DFT results

formula	space group	case	functional	remark	result	observed
palladosilicide (dipalladium silicide)	-	-	BLYP	-	longitudinal sound velocity 4.37 km s⁻¹; transverse sound velocity 1.55 km s⁻¹; θ$_D$ 176 K	Debye temperature = 337 K (calorimetric, low-temperature specific heat)
A15 Nb3Ge	Pm-3n	-	BLYP	-	cell length a 5.237 Å	a = 5.144 Å (powder, X-ray diffraction)
SnMn$_3$	P6$_3$/mmc, no. 194	-	optB88-vdW	-	ΔH$_f$ 0.1 eV atom⁻¹	-
cubic perovskite rubidium calcium trifluoride	-	-	BEEF-vdW	-	ΔH$_f$ -3.6 eV atom⁻¹	-
InYBa$_2$Te$_5$	Cmc2$_1$, no. 36	-	r2SCAN, corrected for spin-orbit coupling	-	ΔH$_f$ -1.6 eV atom⁻¹	-
WOCl$_4$ (tungsten tetrachloride oxide)	I4, no. 79	-	RPBE	it relaxed far from the starting structure	average volume per atom 42 Å3/atom	volume = 23.94 Å³/atom (diffraction)
NaBH$_4$ (sodium tetrahydridoborate)	P4$_2$/nmc, no. 137	-	BEEF-vdW	-	calculated bandgap energy 6.7 eV	-
CaCu5-type lanthanum pentanickel	-	-	HSE06+D3	-	elastic stiffness constant C$_{33}$ 249 GPa; elastic stiffness constant C$_{44}$ 62.4 GPa; elastic stiffness constant C$_{66}$ 52.3 GPa	C33 = 230 GPa (hexagonal), C44 = 59.9 GPa (hexagonal)
AlB2-type TiB2	P6/mmm	-	rVV10	-	bulk modulus 252 GPa	bulk modulus = 247.5 GPa
TiMn2	P63/mmc	-	PBE+D3	-	average volume per atom 12 Å3/atom	volume = 13.38 Å³/atom (diffraction)
anatase titanium(IV) oxide	I4$_1$/amd, no. 141	-	B3LYP	without LO-TO splitting	top zone-centre optical mode 625 1/cm	highest zone-centre phonon = 639 cm⁻¹ (anatase, powder, Raman)
Hg$_3$Cs$_2$I$_8$	Cm, no. 8	-	r2SCAN+D3	-	ΔH$_f$ -0.8 eV atom⁻¹	-
tetragonal Mn2B	I4/mcm	-	r2SCAN+rVV10	-	average volume per atom 9 Å3/atom	volume = 9.29 Å³/atom (diffraction)
orthorhombic palladium disulfide	-	-	rev-vdW-DF2	-	cell length a 5.504 Å; b lattice parameter 5.586 Å; cell parameter along the c axis 7.486 Å	a = 5.46, b = 5.541, c = 7.531 Å (diffraction, on the paper's own axes)
ZrGeO$_4$ (zirconium orthogermanate)	I4$_1$/a, no. 88	-	PBEsol	-	ΔH$_f$ -2.6 eV atom⁻¹	-
NaYTe4O10	P42/nbc	on the r2SCAN structure	DD-r2SCANH with spin-orbit coupling	-	calculated bandgap energy 5.7 eV	-
2H-tungsten(IV) selenide	P6$_3$/mmc, no. 194	-	vdW-DF2	without LO-TO splitting	top zone-centre optical mode 273 1/cm	highest zone-centre phonon = 310 cm⁻¹ (resonant Raman scattering)
KH$_3$Se$_2$O$_6$ (potassium trihydrogen selenite)	Pbcn, no. 60	on the r2SCAN+rVV10 structure	GLLB-SC	-	calculated bandgap energy 7.2 eV	optical gap = 4.9 eV (single crystal, 298 K, approximate value, optical absorption edge)
rocksalt muriate of potash	-	-	BLYP	-	ΔH$_f$ -2.1 eV atom⁻¹	formation enthalpy = -435.9 kJ/mol (sylvite, 298 K)
Heusler Co2MnSi	Fm-3m	-	AM05	-	cell length a 5.553 Å	a = 5.654 Å (L2_1 Heusler)
stibiocolumbite (NbSbO$_4$)	-	-	HSE06	-	calculated bandgap energy 3.7 eV	band gap = 3.12 eV (powder)
ZnMn$_2$O$_4$ (zinc manganese oxide)	I4$_1$/amd, no. 141	-	vdW-DF-cx	-	Mn spin magnetic moment m$_s$ 3.07 Bohr magnetons	-
In$_2$Li$_2$SiS$_6$	Cc, no. 9	-	HSEsol	-	average volume per atom 22 Å3/atom	volume = 21.87 Å³/atom (296 K, diffraction)
B2 caesium auride	-	-	revPBE	-	calculated bandgap energy 1.4 eV	optical gap = 2.6 eV (CsCl type, 298 K)
Mo$_{10}$K$_3$O$_{30}$	C2/m, no. 12	-	r2SCAN	-	ΔH$_f$ -2.2 eV atom⁻¹	-
2-manganese tetraphosphide	-	-	HSEsol	-	magnetization M 0.0 μB/atom	-
Na$_2$SiO$_3$ (disodium metasilicate)	Cmc2$_1$, no. 36	-	HSE06+D3	-	calculated bandgap energy 5.9 eV	-
C	Fd-3m	on the r2SCAN structure	r2SCAN with independent particles and G0W0's gap, at 589 nm	-	index of refraction (n) 2.28; linear birefringence 0.000	refractive index = 2.41 (diamond, at 600 nm); C (graphite, P63/mmc): size of the birefringence = 0.5 (single crystal)
K$_2$CaC$_2$O$_6$	R$\bar{3}$m, no. 166	-	r2SCAN, at 300 K with vibrations	-	average volume per atom 14 Å3/atom	volume = 13.76 Å³/atom (diffraction)
CdK$_3$B$_5$O$_{10}$	P2$_1$/c, no. 14	-	r2SCAN+rVV10	it relaxed far from the starting structure	cell length a 7.503 Å; b lattice parameter 18.582 Å; cell parameter along the c axis 8.333 Å; beta 120.90 deg	-
PdGa	P213	-	optB88-vdW	-	longitudinal sound velocity 4.41 km s⁻¹; transverse sound velocity 2.22 km s⁻¹; θ$_D$ 298 K	-
FeO	Fm-3m	-	PBE+U	-	cell length a 3.148 Å; cell parameter along the c axis 7.358 Å	a = 4.29 Å (NaCl type (B1), 299 K)